At the HSE06 level, In2O3 (space group No. 194) (under 6 GPa) shows a min. optical phonon freq. at Γ (imag. as negative) of 70.17 cm^-1.
At the PET-OMat-S (machine-learned potential) level, MgIn2Te4 (space group No. 111) (remark: without LO-TO splitting) shows an ω_max(Γ) of 244 cm^-1.
At the PBEsol level, Ra2Mg4Se5S (space group No. 5) shows a one-third of the trace of the high-frequency dielectric tensor of 5.868 and a long-wavelength index of refraction (isotropic average) of 2.422.
At the r2SCAN level, CsRbK2Cd4As4 (space group No. 12) (under uniaxial strain of +2.4% in the [001] direction) shows an atomic volume of 32 A^3/atom.
At the mTASK level, BaLa2Se4 (space group Fd-3m) shows a calculated band-gap energy of 4.0 eV.
According to PBEsol, Zn2Si2P3As (space group No. 5) has a ΔE_f of -0.3 eV atom⁻¹.
According to PET-OMat-S (machine-learned potential), Sn2GeSi5 (space group No. 156) has a min. optical phonon freq. at Γ (imag. as negative) of 46.01 cm^-1.
At the SevenNet-0 (machine-learned potential) level, AlCu (space group P6/mmm) (+2.4% uniaxial strain along [1-100]) (remark: without LO-TO splitting) shows an ω_max(Γ) of 354 cm^-1.
According to HSE06, LuScB2O6 (space group No. 148) (under uniaxial strain of +0.5% in the [0001] direction) has an atomic volume of 11 A^3/atom.
At the PBEsol level, HfNbMo2 (space group No. 6) (constrained to the TiNbMo2 lattice) shows an electrical resistivity at 300 K of 12 μΩ cm.
According to rVV10, Pt3SeS3Te2 (space group No. 156) has a min. optical phonon freq. at Γ (imag. as negative) of 30.05 cm^-1.
According to PBEsol, LiCa2NS (space group P4/mmm) has a c33 of 129.8 GPa, a c44 of 37.63 GPa, a ν (Hill average) of 0.198, a longitudinal acoustic velocity (polycrystalline average) of 7.253 km/s, a v_t (polycrystal) of 4.449 km/s and a Debye characteristic temperature from elastic data of 566.9 K.
At the r²SCAN+rVV10 level, TiSn2Se6 (space group No. 12) shows a crystallographic density D_x of 5.547 g/cm3, a mean nearest-neighbour (NN) spacing of 2.636 Å, a unit-cell edge length a of 13.90 Å, a lattice constant b of 3.740 Å, a unit-cell parameter c of 9.086 Å and a conventional unit-cell parameter β of 105.8 deg.
At the r2SCAN level, CsInCl2 (space group No. 166) shows an average electron effective mass of 0.52 mₑ.
According to HISS, pyrite-type GeO2 has an atomic volume of 8 A^3/atom. In the lab, GeO2 (P42/mnm) shows a volume of 9.26 Å³/atom (diffraction).
At the PET-MAD-S 1.6 (machine-learned potential) level, CaPtH2 (space group No. 166) shows a c44 of 17.52 GPa, a ν (Hill average) of 0.336, a longitudinal acoustic velocity (polycrystalline average) of 3.455 km/s, a v_t (polycrystal) of 1.716 km/s and a Debye characteristic temperature from elastic data of 237.5 K.